{"formula": "Ge6SeTe5", "sg": "Cm", "case": "+1% biaxial strain in the (001) plane", "xc": "GGA-PBEsol", "mean atomic volume [A^3/atom]": 25.7}
{"formula": "orthorhombic BTO", "xc": "GW (G0W0 from PBEsol)", "theoretical direct band gap [eV]": 4.572, "measured": "BaTiO3 (tetragonal, P4mm): smallest direct gap 3.13 eV (single crystal, 298 K, from k^2 extrapolation, optical absorption edge)"}
{"formula": "CaLa2TiO6", "sg": "P21/c", "case": "+1.5% uniaxial strain along [010]", "xc": "PBE0", "theoretical band gap Eg [eV]": 5.72}
{"formula": "SnTiSr2O6", "sg": "P4/m", "xc": "GGA-PBEsol", "electron band mass [m_e]": 0.47}
{"formula": "L10 AuCu", "sg": "P4/mmm", "xc": "r²SCAN", "DOS within ~0.2 eV of EF [states/eV per atom]": 0.277}
{"formula": "α-tin", "sg": "Fd-3m", "xc": "r²SCAN", "mean atomic volume [A^3/atom]": 35.4, "measured": "volume 34.19 Å³/atom (diffraction)"}
{"formula": "TaBiSn2O6", "sg": "Pmm2", "xc": "r2SCAN+rVV10", "electron band mass [m_e]": 0.62}
{"formula": "sodium chromite", "sg": "C2/m", "xc": "revTPSS", "theoretical band gap Eg [eV]": 1.96}
{"formula": "In2CdGeO6", "sg": "P-6m2", "case": "at 2.5 GPa", "xc": "r2SCAN+rVV10", "DOS within ~0.2 eV of EF [states/eV per atom]": 0.074}
{"formula": "coloradoite (mercuric telluride)", "xc": "GGA-PBEsol", "density [g/cm³]": 7.873, "mean NN distance [Å]": 2.822, "lattice parameter a [Å]": 6.518, "mean Te-site bond distance (CN = 4) [Å]": 2.822, "measured": "density 8.0855 g/cm³ (sphalerite, 298 K, X-ray density), a = 6.43 Å (300 K)"}
{"formula": "vacancy-ordered double perovskite Rb2WCl6", "sg": "Fm-3m", "case": "-3% biaxial strain in the (111) plane", "xc": "revPBE", "theoretical band gap Eg [eV]": 0.00}
{"formula": "ε-gallium(II) telluride", "xc": "DFT-LDA", "G_VRH [GPa]": 17.25, "Hill-averaged Young's modulus [GPa]": 42.82, "elastic tensor component C11 [GPa]": 80.34, "elastic tensor component C12 [GPa]": 23.32, "elastic tensor component C13 [GPa]": 11.83}